Computed values

crystal  space group  case  theory  remark  result  measured
Ga2AlPAs2  P3m1, no. 156  -  r2SCAN  -  min. optical phonon freq. at Γ (imag. as negative) 61.33 cm⁻¹; mean phonon thermal conductivity κph at a temperature of 300 K 37.70 W/m-K; κph(300 K) perpendicular to the c axis 41.51 W/m-K; c-axis phonon thermal conductivity κph at T = 300 K 30.10 W/m-K; mean κ_lat of the monoisotopic crystal at T = 300 K 38.42 W/m-K  -
Ba4PI4Br  C2/m  -0.8% biaxial strain in the (100) plane  PET-OMat-S (machine-learned potential)  -  energy relative to the unstrained structure 0.646 meV per atom; direction-averaged in-plane stress σip (positive for tension) -0.280 GPa  -
VGa  Cmcm, no. 63  +1.5% biaxial strain parallel to (001), zero out-of-plane strain  r2SCAN  without LO-TO splitting  highest Γ-point phonon frequency 302 cm⁻¹  -
GaSeS  Pmna, no. 53  -  PBEsol  doubtful: it relaxed to a cell whose proportions differ from the given one's by over 8%  V/N 23 Å³/atom  -
beta-Sn  -  uniaxially strained by +0.5% along [100]  r2SCAN  -  V/N 28 Å³/atom  unstrained Sn (I41/amd): volume 27.06 Å³/atom (298 K, diffraction)
LuWO4  P2/c, no. 13  -  r²SCAN+SOC  -  V/N 12 Å³/atom  -
Sn2Pb3Si3  Cmm2, no. 35  (001) in-plane biaxial strain of +0.5%  r2SCAN  -  density of states N(E) averaged over approximately EF ± 0.2 eV 0.112 states/eV per atom; energy relative to the unstrained structure 0.338 meV per atom; direction-averaged in-plane stress σip (positive for tension) 0.348 GPa  -
ordered Mg0.5Zn0.5Ti  P4mm, no. 99  cell parameters taken from MgSc2Zn  r2SCAN  -  density of states N(E) averaged over approximately EF ± 0.2 eV 0.785 states/eV per atom; average band velocity magnitude at EF 2.892 10⁵ m/s; orientationally averaged unscreened plasma frequency 3.247 eV; ab-plane unscreened plasma frequency 3.060 eV; Drude plasma energy ħω_p along the c axis 3.593 eV; orientation-averaged ρλ product 16.47 10⁻¹⁶ Ω m²  -
MgLaZnIn2  I4mm, no. 107  -  HSE06  -  formation energy per atom -0.4 eV atom⁻¹  -
BaCo2Sb2  Fmmm, no. 69  -  HSE06  -  density of states N(E) averaged over approximately EF ± 0.4 eV 0.359 states/eV per atom; DOS spin polarization near EF -11.30 %; highest spin moment of any atom 1.817 Bohr magnetons  -
Mg2SiGe2  Cm, no. 8  -  BEEF-vdW  -  formation energy per atom 0.1 eV atom⁻¹  -
InAl2BN4  P-42m, no. 111  pressurized to 7.5 GPa  HSE06  -  computed energy band gap 3.5 eV  -